DFT results

Calculations on SnSSe (space group P3m1) (-2.4% biaxial strain in the (0001) plane) with r2SCAN+D3(BJ) yield a volume of 23.9 Å³/atom. Calculations on hexagonal Li₃Sb with DFT-PBEsol yield a volume of 19.4 Å³/atom. Experiment gives it a volume of 19.88 Å³/atom (diffraction). With PET-MAD-S 1.6+D3(BJ) (machine-learned potential), we obtain for CaF₂ (space group P4/mmm) a volume of 13.4 Å³/atom. As measured, CaF2 (Fm-3m) has a volume of 13.58 Å³/atom (diffraction). With DFT-PBEsol, we obtain for SnGeO4 (space group Cmmm) (+1% biaxial strain in the (001) plane) a volume of 10.9 Å³/atom. With DFT-PBE, we obtain for TaNbC₂ (space group P3̄m1) a volume of 11.9 Å³/atom. With DFT-PBE, we obtain for HfSiC2 (space group P63mc) (+0.5% biaxial strain in the (0001) plane) a volume of 13.3 Å³/atom. With PBE+U, we obtain for Mg₂VFe₃O₈ (space group C2/m) a calculated gap between filled and empty bands at the mesh's k-points, which can be wider than the band gap (0 if under 0.1 eV) of 1.42 eV. With DFT-PBEsol, we obtain for gamma-Ni an elastic Debye temperature of 513.0 K. In experiments on it, the Debye temperature is 390 K (bulk value). Calculations on CdCoO₂ (space group P4/mmm) with SCAN (remark: not the ground state) yield a density of states within about 0.2 eV of the Fermi level of 0.098 states/eV per atom, a spin polarisation near the Fermi level of -78.15 % and a largest spin moment on one atom of 2.709 μB. With DFT-PBE, we obtain for MgTiO₃ (space group I4/mcm) (remark: doubtful) an electron effective mass of 0.81 m_e. Calculations on CdZnO₂ (space group P3m1) with DFT (LDA) yield a volume of 13.5 Å³/atom. Calculations on Li₂CuF₄ (space group P2₁/c) with DFT-PBE (remark: doubtful) yield an electron effective mass of 6.00 m_e. With DFT-r2SCAN, we obtain for zinc-blende BeS a lattice constant a of 4.873 Å, a density of 2.358 g/cm³, a mean distance to the nearest neighbour of 2.110 Å, a shortest distance from Be to its first shell of neighbours of 2.110 Å and a longest distance from Be to its first shell of neighbours of 2.110 Å. In the lab, it shows a = 4.865 Å (sphalerite, 298 K) and a density of 2.36 g/cm³ (ZnS type). Calculations on Pd (space group Fm3̄m) with DFT-r2SCAN yield an elastic constant C44 of 60.17 GPa, a Poisson's ratio (Hill average) of 0.400, a longitudinal speed of sound in a polycrystal of 4.502 km/s, a transverse speed of sound in a polycrystal of 1.839 km/s and an elastic Debye temperature of 251.4 K. In the lab, it shows a C44 of 71.73 GPa (fcc, single crystal, 300 K, adiabatic), a Poisson's ratio of 0.39 (fcc, 298 K, annealed), a longitudinal speed of sound of 4.68 km/s (polycrystal), a transverse speed of sound of 2.005 km/s (cubic, 0 K) and a Debye temperature of 275 K (fcc, calorimetric, approximate). Calculations on Sr3HfTi2O9 (space group P4/mmm) with DFT-HSE06 yield a calculated smallest direct gap of 3.487 eV. Calculations on Na2Nb3S6 (space group R32) with DFT-PBEsol (remark: doubtful) yield a density of states within about 0.4 eV of the Fermi level of 0.296 states/eV per atom.